Simulation summary

PET-MAD-S 1.6 (machine-learned potential) run on Ga3InN4 (Pm-3m) finished: B_0 = 235 GPa
MACE-MPA-0 (machine-learned potential) run on monoclinic TiMoNi₂Si₄ (P2/m, monoclinic) finished: B_0 = 179 GPa
MACE-MPA-0 (machine-learned potential) run on monoclinic Ta₄CoNi₃Si₄ (Pm, monoclinic) finished: B_0 = 247 GPa
MACE-MPA-0 (machine-learned potential) run on ZrSiTe (P4/nmm) finished: B_0 = 39 GPa; vs observed: bulk modulus = 40.9 GPa (single crystal, high-pressure single-crystal X-ray diffraction)
MACE-MPA-0 (machine-learned potential) run on InAg7O4 (P2/m) finished: B_0 = 40 GPa
PET-OMAD-S (machine-learned potential) run on hexagonal TaP (tantalum monophosphide) (P6̄m2, hexagonal) finished: B_0 = 198 GPa; vs observed: TaP (I41md): bulk modulus = 225 GPa (synchrotron XRD in a diamond anvil cell)
PET-OMAD-S (machine-learned potential) run on orthorhombic Hf₄SiC (Imma, orthorhombic) finished: B_0 = 99 GPa
MACE-MPA-0 (machine-learned potential) run on B1 zinc(II) oxide finished: B_0 = 183 GPa; vs observed: bulk modulus = 194 GPa (powder, 300 K, high-pressure X-ray diffraction)
RPBE+D3 run on cubic Li₂LaAl (Fm3̄m, cubic) finished: B_0 = 36 GPa
MACE-MPA-0 (machine-learned potential) run on β′-AgZn (Pm3̄m, cubic) finished: B_0 = 87 GPa
MACE-MPA-0+D3(BJ) (machine-learned potential) run on rhombohedral Li₂PTaO₆ (R3, rhombohedral) finished: B_0 = 96 GPa
SevenNet-l3i5 (machine-learned potential) run on trigonal WMoAl₁₀ (P312, trigonal) finished: B_0 = 130 GPa
PET-OMat-S (machine-learned potential) run on tetragonal ZnSnN₂ (zinc tin nitride) (P4̄m2, tetragonal) finished: B_0 = 133 GPa
PET-OMat-S (machine-learned potential) run on trigonal GeSi₇C₈ (P3m1, trigonal) finished: B_0 = 205 GPa
PBE run on Ga3P2Sb (P3m1) (remark: doubtful: the k-mesh, or the interpolation on it, may be too coarse) finished: B_0 = 61 GPa
SevenNet-l3i5 (machine-learned potential) run on trigonal Cu₈S₇Se (P3m1, trigonal) finished: B_0 = 95 GPa